Compound	Space group	Case	Method	Remark	Volume [Å³ per atom]	lab value
ZnCuSnSiAs4	I-4	-	HSE06	-	22.8	-
RhCu<sub>2</sub>Ga	P4/mmm	[110] axis strained uniaxially by +3%	OFR2	-	12.7	-
Ni<sub>2</sub>Al	Cmc2<sub>1</sub>	under 10 GPa	HISS	-	10.9	-
N	Immm	-	LDA	doubtful: it relaxed to a cell whose proportions differ from the given one's by over 8%	16.5	-
Mg<sub>4</sub>SSe<sub>3</sub>	Pm-3m	-	LDA	-	19.0	-
Ti4NbCu3	P4/mmm	-	r²SCAN	doubtful	15.2	-
ScAl<sub>4</sub>P<sub>5</sub>	I-4	-	HSE06	-	21.6	-
β-SiC	-	ε<sub>biax</sub> = +0.5% in the (110) plane	GFN1-xTB (tight binding)	-	11.4	unstrained SiC (F-43m): volume = 10.35 Å³/atom (diffraction)
Mg<sub>4</sub>CuAg<sub>3</sub>Al<sub>4</sub>	P2/m	-	EAM (force field)	-	18.3	-
HfTiRu<sub>2</sub>	Fm-3m	ε<sub>biax</sub> = +2.4% in the (001) plane	r²SCAN	-	16.2	-
CaMg<sub>2</sub>H<sub>6</sub>	P4/mmm	-	PBE0	-	11.8	-
CuGa<sub>3</sub>As<sub>2</sub>Te<sub>2</sub>	P-4m2	-	LDA	-	24.1	-
CsRb<sub>7</sub>Te<sub>4</sub>	Pm	-	r²SCAN	-	47.6	-
Sc<sub>6</sub>Bi<sub>2</sub>SbS<sub>3</sub>	C2/m	[010] axis strained uniaxially by -1.6%	MACE-MPA-0 (machine-learned potential)	-	21.5	-
Zn<sub>2</sub>SiO<sub>4</sub>	Imma	-	HSE06	-	9.8	Zn2SiO4 (R-3): volume = 12.42 Å³/atom (diffraction)
wolframite-type GaTaO<sub>4</sub>	-	-	MACE-MPA-0+D3(BJ) (machine-learned potential)	-	10.8	-
GaAl4P2As3	I-4m2	-	AM05	-	21.9	-
VCo<sub>3</sub>Al<sub>2</sub>	P4/mmm	-	LDA	-	11.0	-
Zn<sub>5</sub>HgO<sub>6</sub>	C2/m	-	HSE06	-	10.6	-
Ga3Al2AsSb4	Imm2	+1.5% uniaxial strain along [010]	PET-OMat-S (machine-learned potential)	-	29.0	-
MoP	Cmcm	-	r²SCAN	-	14.0	MoP (P-6m2): volume = 14.35 Å³/atom (diffraction)
AuCuAl	Ama2	-	r²SCAN	-	14.3	-
AsSAt	P2<sub>1</sub>/m	-	PET-MAD-S 1.6 (machine-learned potential)	doubtful: it relaxed to a cell whose proportions differ from the given one's by over 8%	33.6	-
Hf2GaC	P63/mmc	-	PBEsol	-	15.9	-
NaBaSrO<sub>6</sub>I	F-43m	-	HSE06	-	14.0	-
eta-Ti<sub>3</sub>N<sub>2</sub>	R-3m	under 10 GPa	MACE-MPA-0 (machine-learned potential)	-	10.8	-
Ge<sub>8</sub>SiC	Imm2	ε<sub>biax</sub> = -1.2% in the (001) plane	vdW-DF-C09	-	20.5	-
MnP-type PdSi	-	[001] axis strained uniaxially by -3.6%	HSE06	-	14.5	unstrained PdSi (Pnma): volume = 14.51 Å³/atom (diffraction)
Y<sub>2</sub>CuPd	Fm-3m	-	PET-MAD-S 1.6 (machine-learned potential)	-	21.1	-
MgSc3O	Pm-3m	-	r2SCAN-L	-	17.9	-
Ta<sub>2</sub>W<sub>4</sub>Mo	R-3m	[0001] axis strained uniaxially by +1.6%	PET-MAD-S 1.6 (machine-learned potential)	-	16.5	-
Ca<sub>2</sub>Ti<sub>3</sub>O<sub>8</sub>	C2/m	under 15 GPa	vdW-DF-C09	-	11.1	-